Q: What does vdW-DF2 give for spinel magnesium orthogermanate (uniaxial ε_[001] = +3%, ε⊥ = 0)?
A: The min. optical phonon freq. at Γ (imag. as negative) is 184.7 cm^-1.

Q: What does rVV10 give for Sn₂VS₃Se₃ in P3m1 (under 1 GPa pressure)?
A: The volume is 22.8 Å3/atom.

Task: estimate the HSE06 result for rhombohedral lanthanum ferrite in R-3c (under 2.5 GPa pressure).
Answer: net magnetic moment μ 1.00 μB/atom
In experiments on LaFeO3 (orthorhombic perovskite, Pnma) at ambient pressure, the saturation moment per atom is 0.0088 μB (single crystal, in a saturating field, weak ferromagnetic moment of canted antiferromagnet, bulk).

Q: What does r²SCAN give for WC-type zirconium monotelluride (+1.5% uniaxial strain parallel to [11-20])?
A: The length of lattice vector a is 3.808 Å, the unit cell dimension c is 3.851 Å, the ρ is 7.442 g cm⁻³, the average nearest-neighbor distance ⟨dNN⟩ is 2.925 Å, the shortest bond length from Zr to its first coordination sphere is 2.925 Å and the maximum first-shell bond length around zirconium is 2.934 Å.
In the lab, unstrained ZrTe (P-6m2) shows a = 3.76, c = 3.86 Å (diffraction).

Q: What does PET-OMAD-S (machine-learned potential) give for AgSnBi in F-43m (remark: without LO-TO splitting)?
A: The ω_max(Γ) is 101 cm^-1.

Task: estimate the PBEsol result for ordered In₀.₆Al₀.₄P in I-4m2.
Answer: volume 23.3 Å3/atom

Q: What does r²SCAN give for platinum ditelluride in Pa-3 (remark: without LO-TO splitting)?
A: The ω_max(Γ) is 151 cm^-1.

Task: estimate the rev-vdW-DF2 result for BaSrPt₂Ge₆ in Amm2.
Answer: volume 22.1 Å3/atom

Task: estimate the HSE06 result for LiTlBr₂ in Cmcm.
Answer: computed energy band gap 3.90 eV

Task: estimate the EAM (force field) result for PtNiCu₂ in I-4m2 (remark: without LO-TO splitting).
Answer: ω_max(Γ) 278 cm^-1

Task: estimate the r²SCAN result for CuAg₂VTe₄ in P-42m (remark: doubtful).
Answer: conduction-band effective mass 2.80 m_0

Task: estimate the WC result for RhCuAl₂ in Pmmm (at the lattice parameters of AgCuAl₂).
Answer: computed energy band gap 0.00 eV

Q: What does DD-r²SCANH give for orthorhombic perovskite potassium niobate?
A: The computed energy band gap is 4.09 eV.

Q: What does MACE-MPA-0 (machine-learned potential) give for LuTa₂Ge₂ in I4/mmm?
A: The ΔEf is -0.44 eV atom⁻¹.

Q: What does PBEsol give for Zr₃C₂N in I4/mmm?
A: The volume is 12.4 Å3/atom.

Task: estimate the r²SCAN result for LiGdPtGe₂ in I-4m2.
Answer: C13 80.65 GPa, C33 185.9 GPa, C44 65.51 GPa, maximum spin magnetic moment on a single atom 7.135 μB, Poisson's ratio νH in the Hill approximation 0.272 and isotropic aggregate VP 4.388 km/s

Task: estimate the HSE12 result for TaNb2V2 in Cmcm (remark: doubtful: it relaxed to a cell whose proportions differ from the given one's by over 8%).
Answer: density of states within about 0.4 eV of the Fermi energy 0.962 states/eV per atom and ΔE_mix vs. I4/mmm Ta₃V₂ and I4/mmm Nb₃V₂ 2.676 meV per atom

Q: What does PBEsol give for hexagonal close-packed aluminum ([1-100], [0001] shear strain component = +1.2%)?
A: The min. optical phonon freq. at Γ (imag. as negative) is 145.5 cm^-1.

Task: estimate the PET-MAD-S 1.6 (machine-learned potential) result for ζ-Ti₄N₃.
Answer: min. optical phonon freq. at Γ (imag. as negative) 125.3 cm^-1

Task: estimate the r²SCAN result for CaMgSn in P6₃mc.
Answer: ΔEf -0.60 eV atom⁻¹

Task: estimate the LDA result for MoAl in Cmcm.
Answer: density of states within about 0.2 eV of the Fermi energy 0.730 states/eV per atom and mean Fermi velocity ⟨vF⟩ 3.573 10⁵ m/s

Task: estimate the LDA result for copper(II) sulfide in F-43m.
Answer: volume 16.5 Å3/atom
Experiment gives CuS (P63/mmc) a volume of 16.82 Å³/atom (55 K, diffraction).

Q: What does r²SCAN+D3(BJ) give for zirconium trisulfide in P2₁/m (remark: without LO-TO splitting)?
A: The ω_max(Γ) is 542 cm^-1.
When ZrS3 (P21/m) is measured, the highest zone-centre phonon is 529 cm⁻¹ (298 K, Ag mode, Raman).

Q: What does MACE-MPA-0 (machine-learned potential) give for Sc₂O in P4/nmm?
A: The ΔEf is -2.02 eV atom⁻¹.